First-principles data

tetragonal InCuSe2 (P-4m2, No. 115), (001) biaxial strain, ε = +1% by WC (remark: without LO-TO splitting) -> ω_max(Γ) 204 cm^-1 [expt.: unstrained InCuSe2 (I-42d): highest zone-centre phonon 212 cm⁻¹ (unpolarised far-infrared reflectivity)]
LiAu7O4 (C2/m) by MACE-MPA-0 (machine-learned potential) (remark: without LO-TO splitting) -> ω_max(Γ) 675 cm^-1
Pd3Cu3Sn2 (R3m) by PET-OMat-S (machine-learned potential) (remark: without LO-TO splitting) -> ω_max(Γ) 195 cm^-1
monoclinic ordered Hg0.25Zn0.75Se (Cm, No. 8) by MACE-MPA-0 (machine-learned potential) (remark: without LO-TO splitting) -> ω_max(Γ) 198 cm^-1
tetragonal HfZrSr2O6 (P4mm, No. 99) by MACE-MPA-0 (machine-learned potential) (remark: without LO-TO splitting) -> ω_max(Γ) 779 cm^-1
antiperovskite Ca3SnO (Pm-3m), -0.75% biaxial strain in the (001) plane by optB86b-vdW (remark: without LO-TO splitting) -> ω_max(Γ) 320 cm^-1
tetragonal HfSiO4 (I4_1/amd, No. 141) by PBE (remark: without LO-TO splitting) -> ω_max(Γ) 979 cm^-1 [expt.: highest zone-centre phonon 1018 cm⁻¹ (Raman spectroscopy)]
monoclinic AlAgPt2Mo12 (P2/m, No. 10) by MACE-MPA-0 (machine-learned potential) (remark: without LO-TO splitting) -> ω_max(Γ) 291 cm^-1
tetragonal CoMnAs (P4/nmm, No. 129) by MACE-MPA-0 (machine-learned potential) (remark: without LO-TO splitting) -> ω_max(Γ) 257 cm^-1
2H-WSe2, P = 2 GPa by GFN1-xTB (tight binding) (remark: without LO-TO splitting) -> ω_max(Γ) 316 cm^-1 [expt.: WSe2 (P63/mmc) at ambient pressure: highest zone-centre phonon 310 cm⁻¹ (resonant Raman scattering)]
orthorhombic FePI (Pmn2_1, No. 31), uniaxial [010] strain of +1% by revPBE (remark: without LO-TO splitting) -> ω_max(Γ) 390 cm^-1
2H-SnS2, uniaxial [1-100] strain of -0.5% by PBE+D3(BJ) (remark: without LO-TO splitting) -> ω_max(Γ) 336 cm^-1 [expt.: unstrained SnS2 (P-3m1): highest zone-centre phonon 339 cm⁻¹ (single crystal, room-temperature far-infrared reflectivity)]